compound & symmetry & case & theory & remark & result & lab value \\
\hline
rutile-based superlattice of TiO$_{2}$ and HfO$_{2}$ layered parallel to the (001) plane & - & 1 and 1 cation planes in turn, stress-free, space group Cmm2, the ideal rutile cell's axes a ≤ b & LDA & not checked against measurements & lattice constant a 4.668 Å; lattice constant b 4.668 Å; lattice constant c 3.095 Å; volume per formula unit 33.71 Å³; largest deviation of a cell angle from 90° 1.0 degrees & - \\
perovskite (SrHfO$_{3}$)_8 containing 2 substitutional Ba at Sr positions & - & one stress-free SQS supercell, P21/m symmetry, a$_{pc}$ ≤ b$_{pc}$ ≤ c$_{pc}$ & r2SCAN+rVV10 & not checked against measurements & lattice constant a 4.092 Å; lattice constant b 4.094 Å; lattice constant c 4.116 Å; volume per formula unit 68.95 Å³; mean bond angle at the anions that join octahedra 161.6 degrees & - \\
layered hexagonal (held flat) Al0.75Sc0.25N with Mg on 2.08% of the cation sites and O on 2.08% of the anion sites & - & stress-free, one quasi-random Al35Sc12MgN47O cell & LDA & not checked against measurements & lattice constant a 3.378 Å; lattice constant c 4.203 Å & - \\
vulcanite CuTe & - & lattice parameters a < b < c & r2SCAN & without dispersion, so weakly bound layers or chains may lie too far apart; the lattice has imaginary phonons at 295 K in one or more functionals & lattice constant a 3.295 Å; lattice constant b 3.979 Å; lattice constant c 7.344 Å & a = 3.149, b = 4.086, c = 6.946 Å (on the paper's own axes) \\
delta-AuSn & P6$_{3}$/mmc, #194 & - & r2SCAN & - & lattice constant a 4.354 Å; lattice constant c 5.606 Å & a = 4.31, c = 5.51 Å (NiAs type) \\
h-BN-like AlN with 83.3% Ga substitution on the cation sublattice, layers constrained to be planar & - & unstressed, disorder represented by a single Ga$_{40}$Al$_{8}$N$_{48}$ quasirandom cell & PBEsol & - & lattice constant a 3.304 Å; lattice constant c 4.636 Å & - \\
magnesium- and tantalum-codoped wurtzite AlN, with 25% and 12.5% of cation sites occupied, respectively & - & (0001) growth plane, -2% biaxial strain, disorder represented by a single quasi-random Al$_{30}$Mg$_{12}$Ta$_{6}$N$_{48}$ supercell & LDA & not checked against measurements & lattice constant a 3.137 Å; lattice constant c 5.101 Å & - \\
calcium gallium nitride (CaGaN) & P4/nmm, #129 & - & r2SCAN & - & lattice constant a 3.562 Å; lattice constant c 7.506 Å & a = 3.57, c = 7.558 Å (Z phase, filled θ-CuTi type) \\
polar orthorhombic (Pca21) ZrO2 with B on 6.25% of the cation sites and compensating vacancies on 1.56% of the O sites & - & stress-free, one quasi-random Zr30B2O63 cell & LDA & not checked against measurements & lattice constant a 5.207 Å; lattice constant b 5.002 Å; lattice constant c 5.037 Å & - \\
rutile TiO2 with 2 Sc for Ti and 1 O vacancy in 8 formula units & - & lowest arrangement found, (110) film clamped to the lattice of SnO2, space group Cm, the ideal rutile cell's axes a ≤ b & r2SCAN+rVV10 & not checked against measurements; for one orientation of the dopants & lattice constant a 4.604 Å; lattice constant b 4.653 Å; lattice constant c 3.203 Å; volume per formula unit 34.31 Å³; largest deviation of a cell angle from 90° 0.7 degrees & - \\
polar orthorhombic (Pca21) Hf0.5Zr0.5O2 with Cd on 6.25% of the cation sites and compensating vacancies on 3.12% of the O sites & - & stress-free, one quasi-random Hf15Zr15Cd2O62 cell & LDA & not checked against measurements & lattice constant a 5.197 Å; lattice constant b 4.995 Å; lattice constant c 5.053 Å & - \\
Sc-doped GaN in the planar-constrained layered hexagonal phase (25% overall cation substitution, dopants only in every other (0001) plane) & - & Ga$_{36}$Sc$_{12}$N$_{48}$ supercell, cell shape and volume relaxed to zero stress & PBEsol & - & lattice constant a 3.428 Å; lattice constant c 4.539 Å & - \\
SrTiO$_{3}$ (perovskite, 8 f.u.) with 1 La-for-Sr and 1 Na-for-Sr substitutions & - & zero-stress geometry in P-4m2, lowest-energy atomic arrangement found, axes chosen so that a$_{pc}$ ≤ b$_{pc}$ ≤ c$_{pc}$ & LDA & not checked against measurements & lattice constant a 3.834 Å; lattice constant b 3.834 Å; lattice constant c 3.868 Å; volume per formula unit 56.86 Å³; mean bond angle at the anions that join octahedra 168.3 degrees & - \\
polar orthorhombic (Pca21) HfO2 with Zr on 50% of the cation sites, with the dopants filling adjacent cation planes in turn, normal to the polar phase's b axis & - & stress-free, Hf16Zr16O64 cell & r2SCAN+rVV10 & - & lattice constant a 5.250 Å; lattice constant b 5.040 Å; lattice constant c 5.063 Å & - \\
intermetallic RuAl$_{6}$ & Cmcm, #63 & lattice constants ordered as b < a < c & r2SCAN & - & lattice constant a 7.466 Å; lattice constant b 6.517 Å; lattice constant c 8.935 Å & a = 7.485, b = 6.557, c = 8.971 Å (295 K, powder X-ray diffraction, on the paper's own axes) \\
perovskite SrTiO3 with 3 Sn for Ti in 8 formula units & - & one quasi-random cell, stress-free, space group P1, pseudocubic axes a ≤ b ≤ c & PBEsol & not checked against measurements & lattice constant a 3.939 Å; lattice constant b 3.940 Å; lattice constant c 3.968 Å; volume per formula unit 61.59 Å³; mean bond angle at the anions that join octahedra 165.0 degrees; largest deviation of a cell angle from 90° 0.2 degrees & - \\